Simulation summary

Crystal	Symmetry	Case	measured	Functional	Remark	Result
zincblende CdS	F-43m, cubic	at 2 GPa	CdS (F-43m): highest zone-centre phonon 246 cm⁻¹ (film, 4.1 nm, 100 K, in situ resonant Raman)	GGA-PBE	without LO-TO splitting	top zone-centre optical mode 232 cm⁻¹
Fe2PtNi	P2/m	-1.5% uniaxial strain along [010]	-	DFT-LDA	-	density of electronic states g(E) within roughly 0.2 eV on either side of the Fermi level 0.929 states/eV per atom; spin polarization near EF -41.30 %; highest spin magnetic moment among all atomic sites 2.741 μ_B